Simulation summary

Task: estimate the SevenNet-0 (machine-learned potential) result for TaRhCo2 in P4/mmm.
Answer: volume 13 Å³ per atom

Task: estimate the PET-OMat-S (machine-learned potential) result for GeSi2N4 in P21/m.
Answer: volume 11 Å³ per atom

Q: What does DFT-PBE give for RbNiF3 in P63/mmc?
A: The volume is 17 Å³ per atom.

Task: estimate the DFT-PBE result for Heusler TiCo2Sn in Fm-3m.
Answer: volume 14 Å³ per atom
Experimentally, it has a volume of 14.02 Å³/atom (diffraction).